DFT results

Crystal, Symmetry, System, lab value, Method, Remark, Result
cubic LaAlO3, Pm-3m, -, -, r2SCAN meta-GGA, -, mean electron mass 0.54 m_e
LuCrO4, I41/amd, -, volume 12.76 Å³/atom (diffraction), r2SCAN meta-GGA, -, volume 12.7 Å³/atom
L12 TaCo3, Pm-3m, -, -, r2SCAN meta-GGA, -, energy of formation -0.07 eV/atom
FePtNi, P-6m2, -, -, v2-sregTM, -, net moment 1.29 μB/atom
Hg2ZnCdS4, "Cm, no. 8", 1:1 superlattice, -, DFT (PBEsol), -, mean electron mass 0.05 m_e
2H-SnS2, -, -, "band gap 2.2 eV (2H, indirect)", HSE06+D3, -, calculated band gap 2.51 eV
Zr2CoNiGe2, "Pmc21, no. 26", 1:1 superlattice, -, r2SCAN meta-GGA, -, energy of formation -0.74 eV/atom
Ti4Co, I4/m, -, -, MACE-MPA-0 (machine-learned potential), -, elastic constant C44 35.19 GPa; Poisson's ratio (Hill average) 0.391; longitudinal speed of sound in a polycrystal 5.419 km/s; transverse speed of sound in a polycrystal 2.293 km/s; elastic Debye temperature 311.1 K
NaCuMnTe2, "P3m1, no. 156", -, -, vdW-DF-C09, -, net moment 1.00 μB/atom
MnWP2, "P63/mmc, no. 194", -, -, DFT (PBEsol), -, density 9.473 g/cm³; mean distance to the nearest neighbour 2.334 Å; lattice constant a 3.209 Å; lattice constant c 11.82 Å; mean distance from Mn to its 6 nearest neighbours 2.296 Å
MgLaCu2, "P63/mmc, no. 194", -, -, HISS, -, calculated band gap 0.00 eV
MnSnNi6, P4/mmm, 1 + 1 superlattice, -, MACE-MPA-0 (machine-learned potential), -, energy of formation -0.14 eV/atom
LaCoInGaBi, Pmmm, 1 + 1 superlattice, -, HSE06 hybrid DFT, -, bulk modulus 70 GPa
TiCo3, I4/mmm, -, -, DFT-LDA, doubtful: it includes the strain energy of another functional's geometry, energy of formation -0.32 eV/atom
GaVO4, "I-4, no. 82", -, -, MS0, doubtful, hole mass (harmonic mean over directions) 4.598 m_e
KNaNb2O6, "Pmma, no. 51", 2:2 superlattice, -, DFT (PBEsol), -, volume 12.5 Å³/atom
CsCl-type RhAl, -, -, -, DFT (PBEsol), -, volume 13.1 Å³/atom
HfTiC, R-3m, 2 + 2 superlattice, -, PET-OMAD-S (machine-learned potential), -, bulk modulus 127 GPa
TiCo2Pt, P4/mmm, -, -, DFT-LDA, -, density of states within about 0.4 eV of the Fermi level 0.989 states/eV per atom; largest spin moment on one atom 0.000 μB
LaYIr2As2, "Imm2, no. 44", 1:1 superlattice, -, DFT (PBEsol), -, volume 20.7 Å³/atom
BaSrCu2Si4, "C2/m, no. 12", 2:2 superlattice, -, HSE06 hybrid DFT, -, density of states within about 0.4 eV of the Fermi level 0.300 states/eV per atom
NbVC2, "Pmmn, no. 59", 2:2 superlattice, -, SevenNet-l3i5 (machine-learned potential), -, energy of formation -0.44 eV/atom
TiGeO4, Cmmm, 1 + 1 superlattice, -, HSE06 hybrid DFT, -, volume 9.8 Å³/atom
UAs2O6, "C2/m, no. 12", -, -, r2SCAN+D3(BJ), -, energy of formation -2.14 eV/atom